## chalcopyrite zinc germanium diarsenide, biaxially strained by +1.2% in the (110) plane
PET-OMat-S (machine-learned potential) results
cell volume per atom: 24.0 Å3/atom
experiment: unstrained ZnGeAs2 (I-42d): volume 22.40 Å³/atom (diffraction)

## Au3Cs3P2 [R-3m, #166], ε_[11-20] = +1.5%, uniaxial
DFT (r2SCAN) results
cell volume per atom: 32.8 Å3/atom

## γ-trisilicon tetranitride, ε_[111] = +1.5%, uniaxial
GFN1-xTB (tight binding) results
cell volume per atom: 9.1 Å3/atom
experiment: unstrained Si3N4 (P63/m): volume 10.40 Å³/atom (295 K, diffraction)

## Cu3Ba2O5 [Cmmm, #65]
hybrid DFT (HSE06) results
cell volume per atom: 15.0 Å3/atom

## Zr3SiC [Pm-3m, #221]
DFT (LDA) results
cell volume per atom: 17.2 Å3/atom

## LaAuZnSb2 [P3m1]
PET-OMat-S (machine-learned potential) results
cell volume per atom: 28.5 Å3/atom

## CaPdP2O6 [R3]
DFT-PBEsol results
cell volume per atom: 15.1 Å3/atom

## PtIrSm [Imma, #74]
DFT (r2SCAN) results
cell volume per atom: 18.8 Å3/atom

## GeIrF6 [R-3]
SevenNet-l3i5 (machine-learned potential) results
cell volume per atom: 15.5 Å3/atom

## MoIr [P4/mmm]
DFT (LDA) results
cell volume per atom: 14.3 Å3/atom
experiment: MoIr (Pmma): volume 14.64 Å³/atom (diffraction)

## Sn2Mg2P3As [C2, #5], biaxially strained by +0.75% in the (001) plane
PBEsol+D3(BJ) results
cell volume per atom: 25.0 Å3/atom

## AuInTe4 [C2/m]
DFT (r2SCAN) results
cell volume per atom: 30.1 Å3/atom

## SnKP [R3m, #160]
DFT (r2SCAN) results
cell volume per atom: 29.6 Å3/atom

## NiBaAs [P-6m2, #187]
r²SCAN-L results
cell volume per atom: 24.0 Å3/atom

## WIr3O8 [Immm, #71]
TM results
remark: doubtful
cell volume per atom: 11.0 Å3/atom

## AuPd2Sc3 [P4/mmm, #123]
DFT (r2SCAN) results
cell volume per atom: 18.4 Å3/atom

## PbIn2I5Cl [P1, #1]
DFT (r2SCAN) results
cell volume per atom: 41.0 Å3/atom

## Pt3Si [Pm-3m, #221]
vdW-DF-C09 results
cell volume per atom: 14.6 Å3/atom

## CuNiZrSi2 [I-4m2, #119], ε_[100] = +2.4%, uniaxial
HISS results
cell volume per atom: 13.9 Å3/atom

## SrO (strontium monoxide) [P63/mmc, #194], P63/mmc symmetry prior to optimization
rigid-ion Morse (force field) results
cell volume per atom: 21.0 Å3/atom
experiment: SrO (Fm-3m): volume 17.18 Å³/atom (diffraction)

## Tl2Os [I4/mmm, #139]
TM results
cell volume per atom: 21.0 Å3/atom

## CaCoGeSi2 [I4mm]
PET-OMat-S (machine-learned potential) results
cell volume per atom: 16.7 Å3/atom

## WSe3 (tungsten triselenide) [Im-3, #204]
r²SCAN+rVV10+SOC results
cell volume per atom: 22.1 Å3/atom

## ZrTlS2Cl [P21/m, #11]
BEEF-vdW results
cell volume per atom: 28.1 Å3/atom